Calculated properties

r2SCAN run on PbTiO3 in P21/m, (100) plane strained biaxially by -3% finished: elastic strain energy = 6.509 meV/atom, average in-plane normal stress (+ tensile, − compressive) = -2.211 GPa
PET-OMAD-S (machine-learned potential) run on YRhH6 in R-3m finished: formation energy per atom = -0.4 eV per atom
r2SCAN run on Cr2MoSi in Ama2 finished: mean separation ⟨d⟩ between chromium and its 14 closest neighbors = 2.690 Å
r2SCAN run on CaF2-type NiSi2 finished: softest optical mode frequency at q = 0 (negative if unstable) = 317.3 cm-1, electron-phonon coupling strength λ = 0.275, 300 K electron mean free path = 13.96 nm
PET-OMAD-S+D3(BJ) (machine-learned potential) run on In5P4As in I-4m2 finished: softest optical mode frequency at q = 0 (negative if unstable) = 45.71 cm-1, mean κ_lat (T = 300 K) = 28.66 W/(m K), κL (⊥ c, 300 K) = 31.87 W/(m K), lattice thermal conductivity (κxx + κyy + κzz)/3 at 300 K with one isotope per element = 28.76 W/(m K)
PBEsol+D3(BJ) run on In3Al2P4As in Imm2 (remark: doubtful: it includes the strain energy of another functional's geometry) finished: formation energy per atom = -0.3 eV per atom
MACE-MPA-0 (machine-learned potential) run on FeCo3Ga4 in P4/mmm finished: formation energy per atom = -0.2 eV per atom
mBEEF run on CaNi4O8 in R-3m, (0001) plane strained biaxially by +0.5% finished: total magnetic moment per atom = 0.2 μB per atom
r2SCAN run on wurtzite InAs in P63mc, (0001) plane strained biaxially by -4.5% finished: elastic strain energy = 49.08 meV/atom, average in-plane normal stress (+ tensile, − compressive) = -6.464 GPa
PBEsol run on WP2 in Cmc21, (100) plane strained biaxially by -2% finished: volume = 14 Å^3/atom; vs measured: unstrained WP2 (Cmc21): volume 14.64 Å³/atom (diffraction)
HSE06 run on ScHf2N3 in Immm finished: density of electronic states g(E) within roughly 0.2 eV on either side of the Fermi level = 0.205 states/eV per atom
SevenNet-l3i5 (machine-learned potential) run on ZrWCoSi2 in I-4m2 (remark: without LO-TO splitting) finished: ω_max(Γ) = 501 cm-1
MACE-MPA-0 (machine-learned potential) run on Al4GeSb2Te in I-42m finished: K0 = 52 GPa
LDA run on Pb2ZnO3 in Immm finished: volume = 15 Å^3/atom
PET-OMat-S (machine-learned potential) run on Al2LaInSi in I4mm (remark: doubtful: it relaxed to a cell whose proportions differ from the given one's by over 8%) finished: GH = 15.97 GPa, modulus of elasticity (Hill average) = 44.23 GPa, elastic constant C11 = 88.85 GPa, elastic constant C12 = 72.82 GPa, elastic constant C13 = 46.75 GPa, elastic constant C33 = 76.31 GPa
SOGGA run on Be4ZrTi in Immm, +1% biaxial strain in the (001) plane finished: density of electronic states g(E) within roughly 0.2 eV on either side of the Fermi level = 0.563 states/eV per atom, elastic strain energy = 2.103 meV/atom, average in-plane normal stress (+ tensile, − compressive) = 2.725 GPa
PBEsol run on Ti2Sn2O7 in C2/m finished: hole eff. mass (directional harmonic avg.) = 0.289 m_e, GH = 40.38 GPa, modulus of elasticity (Hill average) = 106.2 GPa, Poisson's ratio (Hill) = 0.315, polycrystalline longitudinal sound velocity = 5.656 km/s
r2SCAN run on InGaAlN3 in P63mc finished: formation energy per atom = -0.7 eV per atom
PET-MAD-S 1.6+D3(BJ) (machine-learned potential) run on MgZn3STe3 in Pm finished: volume = 27 Å^3/atom
PBEsol run on Rb4CdP2 in R-3m finished: formation energy per atom = -0.3 eV per atom
LAK run on Sc2TiRu3Si3 in Amm2 finished: formation energy per atom = -0.9 eV per atom
HSE06+BSE run on SrSc2O4 in P21/m finished: Eb^exc of the direct-exciton ground state = 0.931 eV, photon energy of the first optically allowed exciton resonance = 5.070 eV, n at 589 nm including e–h interaction = 2.007
PBEsol run on CuAgGa2Br8 in C2 finished: effective mass of electrons = 0.39 m_e
r2SCAN+rVV10 run on RuCuAl in Cmcm finished: volume = 13 Å^3/atom